Calculated properties

Calculations on SrTiO3 (space group P4/mmm) ((001) biaxial strain, ε∥ = +1.5%) with DFT-r2SCAN yield a computed widest gap near the Fermi level of 2.196 eV and a computed gap between filled and empty levels of 2.196 eV. In the lab, unstrained SrTiO3 (Pm-3m) shows a band gap of 3.31 eV (powder, diffuse reflectance).

With DFT-PBEsol, we obtain for a (0 1 0)-oriented surface of Ga2Al3P3As2 (space group Cm) (5.9 Å thin film) a mean distance to the nearest neighbour of 2.362 Å, a distance between the film's outermost nuclei of 4.499 Å and a shortest distance between two atoms of 2.322 Å.

Calculations on ordered Ga0.5Al0.5Sb (space group R3m) with PET-OMat-S (machine-learned potential) yield an energy of formation of -0.1 eV per atom.

With PBE+D3(BJ), we obtain for S_{Se} (next to 1 As and 2 Hg) in Hg3AsSe4I (space group P63mc) (1 out of 16) a lattice constant a of 7.779 Å, a lattice constant c of 9.771 Å, a mean distance from the doped site to its 3 nearest neighbours of 2.505 Å and a change in volume per atom of -0.416 %.

With DFT-PBEsol, we obtain for TiPdSi2 (space group P21/m) a lattice constant a of 4.879 Å, a lattice constant b of 3.518 Å, a lattice constant c of 6.881 Å, a density of 5.929 g/cm³, a mean distance to the nearest neighbour of 2.423 Å and a β of the conventional cell of 93.49 °.

With DFT-r2SCAN, we obtain for Ge_{P} in In4PN3 (space group P-43m) (1 out of 4) a lattice constant a of 5.245 Å, a mean distance from the doped site to its 4 nearest neighbours of 2.482 Å and a change in volume per atom of 0.946 %.

Calculations on neutral Hf_{Ti} (next to 3 N and 3 O) in Hf3Ti3N4O6 (space group Amm2) (supercell size: 48 atoms) with r2SCAN+D3(BJ)-ATM yield a computed widest gap near the Fermi level of 2.341 eV and a computed gap between filled and empty levels of 2.341 eV.

Calculations on a (1 0 0)-oriented surface of CuAuSn (space group I4/mmm) (8.1 Å thin film) with revPBE yield a work function of 4.2 eV.

With DFT-r2SCAN, we obtain for neutral Ge_{Si} (next to 2 Ge, 7 Si and 5 Ta) in Ta3Ge2Si4 (space group C2) (supercell size: 27 atoms) a density of states within about 0.4 eV of the Fermi level of 0.294 states/eV per atom.

With DFT-r2SCAN, we obtain for the (111) surface of antifluorite Na2S (space group Fm-3m) (3.8 Å film) a surface energy of 0.3 J/m².

With DFT-r2SCAN, we obtain for a (1 0 0)-oriented surface of ordered CdS0.2Se0.8 (space group Imm2) (8.7 Å thin film) an electron affinity of 4.2 eV.

With DFT (LDA), we obtain for a (11-20)-oriented surface of ordered ZnSe0.5Te0.5 (space group P3m1) (6.2 Å thin film) a computed band gap of 2.1 eV. Measurements on bulk ZnSe0.5Te0.5 (alloy, F-43m) find a band gap of 2.12 eV.